When In$_2$B$_3$N$_5$ [Fmm2, No. 42] is calculated with vdW-DF-cx (remark: doubtful), the hole mass (harmonic mean over directions) is 1.066 m_e. We ran rev-vdW-DF2 on MnPS$_3$ [C2/m, No. 12] (+1% biaxial strain in the (001) plane) and found that its theoretical band gap is 1.0 eV. Experimentally, unstrained MnPS3 (C2/m) has an optical gap of 2.94 eV (with localised transitions between d levels at lower energies, at 5 K).